First-principles data

| Formula | Space group | System | Method | Remark | Result | experiment |
|---|---|---|---|---|---|---|
| AgSO4 | P-1 | - | r²SCAN | without LO-TO splitting | top zone-centre optical mode 1099 cm-1 | AgSO4 (beta, monoclinic CuSO4-related, P21/c): highest zone-centre phonon 1184 cm⁻¹ (powder, Raman spectroscopy) |
| half-Heusler HfPdSn | F-43m | at 1.5 GPa | PBEsol on HSE06 bands + spin-orbit coupling | - | one-third of the trace of the electron mobility tensor at 300 K 234.9 cm² V⁻¹ s⁻¹; hole mobility μh at 300 K (averaged over directions) 116.9 cm² V⁻¹ s⁻¹ | - |
| BiTl₂Ag₃O₆ | C2/m, monoclinic | - | r²SCAN+D4 | - | CBM effective mass 1.13 m_e | - |
| ordered Mg₀.₂₅Cd₀.₇₅S₀.₇₅Se₀.₂₅ | P3m1, trigonal | at 1 GPa | PBEsol | - | volume per atom 24.6 Å³/atom | - |
| LiCu2Si | Fm-3m | - | PBEsol | - | room-temperature resistivity 5.2 μΩ-cm | - |
| V₄MoSc | F4̄3m, cubic | - | PET-OMat-S (machine-learned potential) | - | lowest ω_opt(Γ) (< 0 if imaginary) 134.3 cm-1 | - |
| AuSr₂ | Pnnm, orthorhombic | +1.2% biaxial strain in the (010) plane | HSE06 | - | lowest ω_opt(Γ) (< 0 if imaginary) 27.22 cm-1 | - |
| MgCdS2 | R3m | -0.75% biaxial strain in the (0001) plane | HSE06+BSE | - | n at 589 nm including e–h interaction 2.472 | - |
| ZrMn4Cu | F-43m | - | AM05 | - | theoretical band-gap energy 0.00 eV | - |
| In₃Zr | I4/mmm, tetragonal | - | r²SCAN | - | density of states within about 0.2 eV of the Fermi energy 0.330 states/eV per atom; Fermi velocity averaged over the Fermi surface 6.862 10⁵ m/s | - |
| AgLiPtSb | F4̄3m, cubic | on the lattice of PtPdAgSb | r²SCAN | - | average nearest-neighbor distance ⟨dNN⟩ 2.819 angstrom; mean Li-site bond distance (CN = 8) 2.819 angstrom | - |
| SnCuAs | P6₃mc, hexagonal | - | HSE06 | - | theoretical band-gap energy 0.00 eV | - |
| ordered Ga₀.₅Al₀.₅P₀.₇₅Sb₀.₂₅ | P3m1, trigonal | - | r²SCAN+SOC | - | volume per atom 22.4 Å³/atom | - |
| LaYHgZn | F-43m | - | r²SCAN | - | density of states within about 0.2 eV of the Fermi energy 1.133 states/eV per atom; Fermi velocity averaged over the Fermi surface 2.618 10⁵ m/s | - |
| K₂H₂S | C2/c, monoclinic | - | PBEsol | - | CBM effective mass 0.71 m_e | - |
| AlPdNiIn | F-43m | - | HSE06 | - | heat of formation -0.57 eV atom⁻¹ | - |